| crystal | symmetry | case | measured | theory | remark | result |
|---|---|---|---|---|---|---|
| SrAl2ZrO6 | Imm2 | -0.8% biaxial strain in the (001) plane | - | PBE | - | lattice constant a 5.323 Å; lattice constant b 7.458 Å; lattice constant c 5.292 Å; density 5.198 g/cm³; mean distance to the nearest neighbour 1.968 Å; shortest distance from Al to its first shell of neighbours 1.849 Å |
| Fe₂Co₃Ni₃ | Pmmm | - | - | LDA | - | density of states within about 0.2 eV of the Fermi level 0.928 states/eV per atom; spin polarisation near the Fermi level -53.85 %; largest spin moment on one atom 2.614 μB |
| MnAu | Pm-3m | - | - | PBEsol | not the ground state | volume 15.9 Å³ per atom |
| SiGe | Cm | - | Si0.5Ge0.5 (alloy, amorphous): optical gap 1.43 eV (film, hydrogenated a-Si,Ge:H, about 50 at.% Ge, magnetron sputtered, Tauc plot) | PBEsol | - | computed band gap 0.39 eV |
| zinc-blende HgSe | - | (001) plane strained biaxially by +1.5%, remaining dimensions unchanged | - | LDA | - | energy relative to the unstrained cell 4.407 meV/atom; mean in-plane stress, positive in tension 1.661 GPa |
| Ba₂ZrTiO₆ | P4/mmm | at 4 GPa | - | PBE | doubtful | hole mass (harmonic mean over directions) 1.303 m_e |
| W₂Mo₂Se₃Te₅ | P3m1 | -0.8% (0001) biaxial strain | - | rev-vdW-DF2 | - | volume 23.2 Å³ per atom |
| rock-salt ZnO | - | +0.5% (001) biaxial strain | unstrained ZnO (P63mc): band gap 3.25 eV | GW (G0W0 from PBE) | - | computed smallest direct gap 3.335 eV |
| MnPt3 | P4/mmm | - | MnPt3 (Cu3Au type, Pm-3m): ordered moment 3.6 μB (for Mn, 77 K, neutron diffraction and magnetization) | AM05 | not the ground state | density of states within about 0.4 eV of the Fermi level 0.886 states/eV per atom; largest spin moment on one atom 3.608 μB |
| Zr₃N₄ | I4̄3d | - | - | PBE | doubtful: it includes the strain energy of another functional's geometry | formation energy -1.36 eV per atom |
| Ga₆P₅As | P3m1 | - | - | PBEsol | doubtful | static dielectric constant 13.1 |
| Ti₃VSi₈ | Amm2 | -1.6% (001) biaxial strain | - | PET-OMat-S (machine-learned potential) | - | volume 13.8 Å³ per atom |
| MoGeSi | I4mm | - | - | MACE-MPA-0 (machine-learned potential) | - | volume 14.5 Å³ per atom |
| SnSi₇C₄Ge₄ | P3m1 | - | - | PBE | - | density of states within about 0.4 eV of the Fermi level 0.139 states/eV per atom |
| BaSrTi₂O₆ | Cm | uniaxial [010] strain of -1% | - | SevenNet-0+D3(BJ) (machine-learned potential) | - | energy relative to the unstrained cell 0.818 meV/atom; uniaxial stress, positive in tension -2.067 GPa |
| AgS | C2/c | - | - | PW91 | - | volume 20.6 Å³ per atom |
| SrPd₂AsBi | I4mm | - | - | PBEsol | - | volume 22.4 Å³ per atom |
| HfTi3Si4 | Pmmm | - | - | r2SCAN | - | volume 15.2 Å³ per atom |
| TaSiC₂ | P3m1 | +1.5% (0001) biaxial strain | - | PBE | - | lattice constant a 3.270 Å; lattice constant c 10.92 Å; density 7.656 g/cm³; mean distance to the nearest neighbour 1.983 Å; shortest distance from Ta to its first shell of neighbours 2.040 Å; longest distance from Ta to its first shell of neighbours 2.177 Å |
| HfSiC2 | P63mc | - | - | SevenNet-0 (machine-learned potential) | - | volume 12.8 Å³ per atom |
| spinel MgRh2O4 | Fd-3m | - | - | PBEsol | without LO-TO splitting | highest zone-center phonon 606 cm⁻¹ |
| ScPbPBr2 | P-6m2 | at 4.5 GPa | - | rVV10 | without LO-TO splitting | highest zone-center phonon 435 cm⁻¹ |
| tetragonal NaBH₄ | P4₂/nmc | - | - | PBEsol | - | elastic constant C33 51.23 GPa; elastic constant C44 10.00 GPa; Poisson's ratio (Hill average) 0.270; longitudinal speed of sound in a polycrystal 5.827 km/s; transverse speed of sound in a polycrystal 3.269 km/s; elastic Debye temperature 529.3 K |
| Ti₂CoPtSi₂ | P2₁/m | uniaxial [100] strain of +1.2% | - | SevenNet-0 (machine-learned potential) | - | volume 14.0 Å³ per atom |
| HfGe2SiO8 | C2 | - | - | PBE | - | formation energy -2.31 eV per atom |
| Li9P2N | R-3m | +1.5% biaxial strain in the (10-10) plane | - | PBEsol | without LO-TO splitting | highest zone-center phonon 636 cm⁻¹ |
| Zr₃CN₂ | C2/m | - | - | PET-OMat-S (machine-learned potential) | - | volume 12.4 Å³ per atom |
| PtNi₃Ge₂Si₂ | Pm | +1.5% (100) biaxial strain | - | PET-OMat-S (machine-learned potential) | - | volume 13.9 Å³ per atom |
| calcite-type VBO₃ | - | - | volume 8.64 Å³/atom (diffraction) | r2SCAN | - | volume 9.0 Å³ per atom |
| Al₄Te₂SeS | - | atomically thin sheet | - | PBEsol | doubtful | electron affinity 3.85 eV |
| TiVO₄ | Pmmm | -1% (001) biaxial strain | - | r2SCAN | - | magnetic moment 0.17 μB per atom |
| SiO2 | I41/amd | - | - | SCAN | doubtful: it includes the strain energy of another functional's geometry | energy relative to the C2221 structure 191.3 meV/atom |